First-principles data

- Zn$_{3}$STe$_{2}$(11$\bar{2}$0) (P3m1, no. 156), film 4.1 angstroms in thickness: HSE06@PBE calculated band gap 3.47 eV
- ordered In$_{0.75}$Ga$_{0.25}$Se (P3m1, no. 156), V$_\text{Se}^{0}$ (site 3 of 4), 32-atom simulation cell: PBE+D3(BJ) average outward movement of the atoms coordinating the defect site -0.277 angstrom, maximum host-atom displacement 0.283 angstrom
- NaLiHg (P$\bar{6}$m2, no. 187), Cu$_\text{Li}$, 1/12 substitution: PBE a 4.935 angstrom, c-axis lattice parameter 3.379 angstrom, mean dopant-site bond length (CN = 3) 2.718 angstrom, relative change in volume per atom -0.778 %
- orthorhombic SrHfO$_{3}$(001) (Pnma, no. 62), film 11.5 angstroms in thickness: PBEsol E$_{surf}$ 1.32 J/m^2
- TiSnO4 (Cmmm), (010) surface, 10.0 Å film: PBE calculated band gap 1.68 eV
- MoO$_{3}$, Ta$_\text{Mo}$ in a sheet, with 12.5% tantalum: PBEsol (remark: doubtful) EA 8.21 eV
- ZrSn$_{2}$S$_{6}$ (C2/m, no. 12), isolated sheet, thickness of 2 layers: HSE06@PBE calculated minimum vertical band gap 2.308 eV
- Zr$_{5}$C$_{2}$N$_{3}$(100) (C2/m, no. 12), film 14.6 angstroms in thickness: PBEsol mean distance to the closest neighbouring atom 2.215 angstrom, slab thickness between the outermost nuclei 13.72 angstrom, minimum atomic pair distance r$_{min}$ 2.108 angstrom
- ordered Sn$_{0.25}$Si$_{0.75}$O$_{2}$ (Pmmm, no. 47): PBEsol a 2.812 angstrom, unit cell dimension b 6.153 angstrom, c-axis lattice parameter 6.207 angstrom
- BiSbTe$_{3}$, Te$_\text{Bi}^{0}$ in a sheet, 20-atom cell, chemical potentials of the pure elements: PBEsol energy of formation 1.13 eV
- CdHg2S3 (P3m1), Cu substituting for Cd, 1 in 4: PBEsol (remark: doubtful: it includes the strain energy of another functional's geometry) substitutional energy 1.50 eV
- Mo (Im$\bar{3}$m, no. 229): PBE a 3.161 angstrom, ρ 10.09 g/cm^3, mean distance to the closest neighbouring atom 2.738 angstrom, minimum atomic pair distance r$_{min}$ 2.738 angstrom; vs measured: a = 3.15 Å, density 10.2 g/cm³ (bcc, 298 K)
- vacancy-ordered double perovskite Cs$_{2}$PtBr$_{6}$(110), film 3.9 angstroms in thickness: r2SCAN EA 4.43 eV
- B2NP (R3m), (11-20) surface, 13.0 Å film: PW91 (remark: doubtful: it includes the strain energy of another functional's geometry) E$_{surf}$ 0.37 J/m^2
- ZrNbC$_{2}$(10$\bar{1}$0) (R$\bar{3}$m, no. 166), film 3.7 angstroms in thickness: PBEsol mean distance to the closest neighbouring atom 2.117 angstrom, slab thickness between the outermost nuclei 2.400 angstrom, minimum atomic pair distance r$_{min}$ 2.048 angstrom
- hexagonal Na3Bi (P63/mmc), neutral Na vacancy (9-fold site), 24-atom cell: revPBE (remark: doubtful: the moment doesn't fit the electron count, so bands are partly filled on this k-mesh) net spin magnetization integrated over the cell 0.549 μ_B, max. atomic spin moment m$_{s}$ 0.127 μ_B
- AlP(0001) (R$\bar{3}$m, no. 166), film 19.7 angstroms in thickness: revTPSS workfunction 4.69 eV
- ThReB4 (Cmmm): SCAN average DOS within approximately ±0.4 eV of the Fermi level 0.220 states/eV per atom
- BiSbSe$_{2}$Te (P2/m, no. 10): PBEsol+D3(BJ) calculated band gap 0.32 eV; vs measured: BiSbSe2Te (phase not stated): band gap 0.3 eV (single crystal, approximate, bulk gap of topological insulator)
- MoSTe (Cm, no. 8), isolated sheet, 1L: PBE+D3(BJ) ionization energy 5.10 eV
- MgZn$_{2}$O$_{3}$(010) (Imm2, no. 44), film 4.9 angstroms in thickness: rigid-ion Morse (force field) E$_{surf}$ 1.29 J/m^2
- Bi$_{2}$Te$_{2}$Se (R$\bar{3}$m, no. 166), isolated sheet, thickness of 3 layers: r2SCAN+D3(BJ) calculated band gap 0.54 eV; vs measured: bulk Bi2Te2Se (R-3m): band gap 0.3 eV
- pyrite-type PdSe$_{2}$(001), film 12.4 angstroms in thickness: MACE-MPA-0 (machine-learned potential) E$_{surf}$ 0.19 J/m^2
- PbI2 (P63mc): HSE06@PBE calculated band gap 2.80 eV; vs measured: band gap 2.54 eV (4-layer polytype, 1.5 K)